Calculated properties

Q: What does GGA-PBE give for L12 Ni3Ge ([111] axis strained uniaxially by +1.6%) (remark: doubtful)?
A: The density of states within about 0.2 eV of the Fermi level is 0.502 states/eV per atom.

Q: What does GGA-PBEsol give for AlB2-type NbB2 in P6/mmm (under 4 GPa pressure)?
A: The lattice constant a is 3.082 Å, the lattice constant c is 3.273 Å, the density is 7.062 g/cm³, the mean distance to the nearest neighbour is 1.992 Å, the shortest distance from Nb to its first shell of neighbours is 2.418 Å and the longest distance from Nb to its first shell of neighbours is 2.418 Å.
Measurements on NbB2 (P6/mmm) at ambient pressure find a = 3.112, c = 3.255 Å (polycrystal, X-ray diffraction). Measurements on NbB2 (hexagonal, P6/mmm) at ambient pressure find a density of 6.97 g/cm³.

Q: What does GW (G0W0 from PBE) give for beta-Li3N in P63/mmc ([1-100] axis strained uniaxially by +3%)?
A: The calculated band gap is 2.11 eV.
Experimentally, unstrained Li3N (P6/mmm) has a band gap of 2.2 eV (300 K).

Q: What does r²SCAN give for ordered Si0.5Ge0.25Sn0.25 in P-4m2 (biaxially strained by -1% in the (001) plane)?
A: The strain normal to the (001) plane is 0.744 %.

Q: What does BLYP give for SrMg2Sb2 in P-3m1?
A: The calculated band gap is 1.19 eV.

Task: estimate the HSE06@PBE result for CdZn2SSe2 in I-4m2 (with the lattice vectors of MgZn2SSe2).
Answer: calculated smallest direct gap 2.214 eV

Task: estimate the GGA-PBEsol result for TiSe in P-6m2.
Answer: mean Fermi velocity 2.328 10⁵ m/s

Q: What does HSEsol give for Li2ZnGe in F-43m?
A: The calculated smallest direct gap is 1.360 eV.

Q: What does revPBE give for α-Ga (remark: doubtful)?
A: The mean Fermi velocity is 7.744 10⁵ m/s.

Task: estimate the GGA-PBEsol result for face-centered tetragonal In.
Answer: phonon-limited resistivity at 300 K 7.7 μΩ cm
When it is measured, the resistivity is 8 μΩ cm (tetragonal, In type).

Q: What does GGA-PBEsol give for TiMoN in P3m1?
A: The elastic constant C13 is 158.6 GPa, the elastic constant C33 is 445.3 GPa, the elastic constant C44 is 105.4 GPa, the Drude plasma energy (mean over directions) is 4.896 eV, the Drude plasma energy (in the basal plane) is 4.785 eV and the Drude plasma energy (along c) is 5.112 eV.

Task: estimate the PET-MAD-S 1.6 (machine-learned potential) result for NaIn2 in P63/mmc.
Answer: shear modulus (Hill average) 19.62 GPa, Young's modulus (Hill average) 48.94 GPa, elastic constant C11 75.69 GPa, elastic constant C12 19.45 GPa, elastic constant C13 18.58 GPa and elastic constant C33 39.38 GPa

Task: estimate the GGA-PBEsol result for rock-salt YS in Fm-3m.
Answer: Poisson's ratio (Hill average) 0.302, longitudinal speed of sound in a polycrystal 5.829 km/s, transverse speed of sound in a polycrystal 3.102 km/s and elastic Debye temperature 378.2 K
Measurements on it find a Poisson's ratio of 0.284 (NaCl type, polycrystal), a longitudinal speed of sound of 5.79 km/s (from the elastic constants, on a single crystal), a transverse speed of sound of 3.18 km/s (from the elastic constants, on a single crystal) and a Debye temperature of 387 K (NaCl structure, from elastic constants).

Task: estimate the SCAN result for antifluorite Mg2Ge in Fm-3m.
Answer: calculated smallest direct gap 1.549 eV
Experiment gives Mg2Ge (Fm-3m) a smallest direct gap of 1.64 eV.

Q: What does GGA-PBEsol give for cristobalite-type BAsO4 (under 3 GPa pressure)?
A: The elastic constant C33 is 118.7 GPa, the elastic constant C44 is 54.92 GPa, the Poisson's ratio (Hill average) is 0.227, the longitudinal speed of sound in a polycrystal is 5.592 km/s, the transverse speed of sound in a polycrystal is 3.324 km/s and the elastic Debye temperature is 492.7 K.

Task: estimate the GGA-PBEsol result for PdSe in P63/mmc.
Answer: resistivity times mean free path, ρλ (in the basal plane) 16.34 10⁻¹⁶ Ω m² and resistivity times mean free path, ρλ (along c) 8.117 10⁻¹⁶ Ω m²

Task: estimate the GGA-PBEsol result for In5Sn in R32.
Answer: volume 25.8 Å³/atom

Q: What does r²SCAN give for AlB2-type ZrB2 in P6/mmm (under 5 GPa pressure)?
A: The resistivity from phonons at 300 K (in the basal plane) is 4.492 μΩ cm, the resistivity from phonons at 300 K (along c) is 5.508 μΩ cm, the electron-phonon coupling constant λ is 0.123 and the electrons' mean free path at 300 K is 50.52 nm.
When ZrB2 (AlB2 type, P6/mmm) at ambient pressure is measured, the resistivity is 9.2 μΩ cm (293 K). When ZrB2 (hexagonal, P6/mmm) at ambient pressure is measured, the resistivity is 9.2 μΩ cm.

Task: estimate the PET-OMAD-S (machine-learned potential) result for Sb2GaP2As in I-4m2.
Answer: lowest optical phonon at the zone centre (negative if imaginary) -28.94 cm⁻¹

Q: What does HSE give for Rb2NaRhF6 in Fm-3m (on the lattice of K2NaRhF6)?
A: The calculated band gap is 4.55 eV.

Q: What does GGA-PBEsol give for TaW in Pm-3m?
A: The density of states within about 0.4 eV of the Fermi level is 0.746 states/eV per atom, the highest zone-centre vibration of the computed cell is 197.4 cm⁻¹ and the energy of mixing from W and Ta in the Im-3m structure is -101.0 meV/atom.

Q: What does PET-OMAD-S (machine-learned potential) give for TiWRuCu in P4mm?
A: The elastic constant C44 is 116.3 GPa, the Poisson's ratio (Hill average) is 0.340, the longitudinal speed of sound in a polycrystal is 5.162 km/s, the transverse speed of sound in a polycrystal is 2.541 km/s and the elastic Debye temperature is 351.8 K.

Q: What does GGA-PBEsol give for TiRhAl2 in P4/mmm?
A: The volume is 14.6 Å³/atom.

Q: What does GGA-PBEsol give for Rh4Al3Zn in Im-3m?
A: The volume is 13.1 Å³/atom.